ZrTi₃O₈ in P2, monoclinic, at a pressure of 10 GPa / GFN1-xTB (tight binding) (remark: doubtful: it relaxed to a cell whose proportions differ from the given one's by over 8%) / volume: 9 Å³/atom
NbW3S7Se in P3m1, +1.6% uniaxial strain along [11-20] / rev-vdW-DF2 / volume: 19 Å³/atom
Pt₂Bi in P4/nmm, tetragonal, ε_biax = -1% in the (100) plane / PET-OMAD-S (machine-learned potential) / volume: 19 Å³/atom
TiNbAlC in P-3m1, trigonal, ε_[0001] = -3%, uniaxial / DFT (PBEsol) / volume: 14 Å³/atom
Sn₅GeSi₁₀ in P2, monoclinic, ε_biax = +2% in the (100) plane / PET-MAD-S 1.6 (machine-learned potential) / volume: 25 Å³/atom
cadmium chloride in R-3m, rhombohedral, ε_[11-20] = +1%, uniaxial / PBE+D3(BJ) / volume: 25 Å³/atom; vs lab value: unstrained CdCl2 (R-3m): volume = 24.94 Å³/atom (diffraction)
MgCl2 in Pnnm / PET-OMAD-S (machine-learned potential) / volume: 21 Å³/atom; vs lab value: MgCl2 (P-3m1): volume = 22.68 Å³/atom (diffraction)
BaCuSnO₄ in I4mm, tetragonal, at a pressure of 8 GPa / PET-OMAD-S (machine-learned potential) / volume: 13 Å³/atom